Calculated properties

Q: What does HSE06 on r2SCAN+rVV10 geometries give for La-doped wurtzite Al0.67Sc0.33N with La on 16.7% of cation sites ((0001) layer, -2% biaxial strain, one quasi-random Al24Sc16La8N48 structure, lowest polarization-inversion path found with no constraint on the path, 48 formula units)?
A: The calculated VBM–CBM gap (at the transition state) is 3.38 eV.

Task: estimate the HSE06 on r2SCAN+rVV10 geometries result for polar orthorhombic (Pca21) ZrO2 with Gd on 6.25% of the cation sites and compensating vacancies on 1.56% of the O sites ((111) layer under equibiaxial strain of -1%, one Zr30Gd2O63 special quasi-random cell, domain-wall-free switching with interchange of spacer and polar sublayers) (remark: 4f levels left out).
Answer: calculated VBM–CBM gap (at the transition state) 5.45 eV

Task: estimate the HSE06 result for monoclinic (P21/c) Hf0.5Zr0.5O2 with Y on 3.12% of the cation sites, Ga on 3.12% of the cation sites and compensating vacancies on 1.56% of the O sites (stress-free, one quasi-random Hf15Zr15YGaO63 cell) (remark: not checked against measurements).
Answer: calculated VBM–CBM gap (counting any defect levels) 5.31 eV

Task: estimate the PBEsol result for La-doped wurtzite GaN with La on 16.7% of cation sites ((0001) film, -2% biaxial strain, one Ga40La8N48 SQS) (remark: the same calculation in HSE06 missed its lab check).
Answer: calculated VBM–CBM gap (counting any defect levels) 1.23 eV

Task: estimate the HSE06 on r2SCAN+rVV10 geometries result for layered hexagonal (held flat) AlN with La on 8.33% of the cation sites (clamped to the wurtzite phase's (0001) plane at -2% biaxial strain, one quasi-random Al44La4N48 cell) (remark: this method missed its lab check).
Answer: calculated VBM–CBM gap (counting any defect levels) 3.50 eV

Task: estimate the PBEsol result for RP Sr4Ti3O10 ((001) film at +3% biaxial strain, space group Aea2) (remark: not checked against measurements; the Ruddlesden-Popper cell can't hold tilts that may lower it).
Answer: calculated VBM–CBM gap 2.32 eV

Task: estimate the HSE06 on r2SCAN+rVV10 geometries result for Ti-doped wurtzite ZnO with Ti on 2.08% of cation sites and charge-compensating vacancies on 2.08% of cation sites (zero stress, one Zn46TiO48 special quasirandom structure (SQS)) (remark: this method missed its lab check).
Answer: calculated VBM–CBM gap (counting any defect levels) 2.49 eV

Task: estimate the r2SCAN+rVV10 result for hexagonal wurtzite Al0.75Sc0.25N with a cation-site Ca fraction of 4.17% and an anion-site O fraction of 4.17% (zero stress, one Al34Sc12Ca2N46O2 special quasirandom structure (SQS)) (remark: the same calculation in HSE06 missed its lab check).
Answer: calculated VBM–CBM gap (counting any defect levels) 3.50 eV

Q: What does PBEsol give for cerium-doped tetragonal ZrO2 (P42/nmc) at 12.5% cation substitution, dopants stacked in consecutive adjacent cation planes normal to the polar structure's b axis (fully relaxed Zr28Ce4O64 supercell) (remark: not checked against measurements)?
A: The calculated VBM–CBM gap (counting any defect levels) is 2.34 eV.

Q: What does HSE06 on r2SCAN+rVV10 geometries give for HfO2 (polar orthorhombic, No. 29) doped with Ta on 6.25% of cation sites and N on 3.12% of anion sites (zero stress, single Hf30Ta2O62N2 SQS cell, homogeneous polarization switching with polar and spacer layers interchanged)?
A: The calculated VBM–CBM gap (at the transition state) is 5.36 eV.

Task: estimate the HSE06 result for t-phase Hf0.5Zr0.5O2 (space group P42/nmc) with 3.12 cation% La and 3.12 cation% Ta (zero stress, one Hf15Zr15LaTaO64 special quasirandom structure (SQS)) (remark: not checked against measurements).
Answer: calculated VBM–CBM gap (counting any defect levels) 5.66 eV

Q: What does DD-PBE0 on r2SCAN+rVV10 geometries give for BaTiO3 perovskite with 2 Y on Ba sites and 1 barium vacancy per 8 f.u. (lowest-energy config. found, stress = 0, SG P4mm) (remark: not checked against measurements; functionals give different forms of the perovskite cell)?
A: The calculated VBM–CBM gap is 3.59 eV.

Q: What does r2SCAN+rVV10//rev-vdW-DF2 give for marcasite RuP2 (remark: on a k-mesh that can miss the band edges)?
A: The calculated VBM–CBM gap is 0.68 eV.
Experiment gives it a band gap of 1.0 eV (powder, 300 K, handbook value).

Q: What does LDA give for Y-Ta co-doped m-Hf0.5Zr0.5O2 (P21/c), 6.25 cat% Y and 6.25 cat% Ta (film constrained in plane to the (001) net of the polar phase, biaxially strained by -2%, own lowest-energy orientation, alloy modeled by one Hf14Zr14Y2Ta2O64 SQS) (remark: not checked against measurements)?
A: The calculated VBM–CBM gap (counting any defect levels) is 3.55 eV.

Q: What does r²SCAN give for tetragonal (P42/nmc) ZrO2 co-doped with La on 3.12% and Gd on 3.12% of the cation sites, with compensating vacancies on 1.56% of the O sites (zero stress, one Zr30LaGdO63 special quasirandom structure (SQS)) (remark: not checked against measurements; 4f levels left out)?
A: The calculated VBM–CBM gap (counting any defect levels) is 4.50 eV.

Task: estimate the HSE06 on r2SCAN+rVV10 geometries result for Mg-Mo co-doped wurtzite AlN with 25% Mg and 8.33% Mo on the cation sites (zero stress, one Al32Mg12Mo4N48 special quasirandom structure (SQS)) (remark: this method missed its lab check).
Answer: calculated VBM–CBM gap (counting any defect levels) 0.93 eV